Computed values

r²SCAN+rVV10 gives Na2TiF6 in P321 a V/N of 13.4 A^3/atom. Measurements on Na2TiF6 (P-3m1) find a volume of 13.93 Å³/atom (diffraction).
r²SCANh predicts that Ca2BiCl in R-3m has a V/N of 31.1 A^3/atom.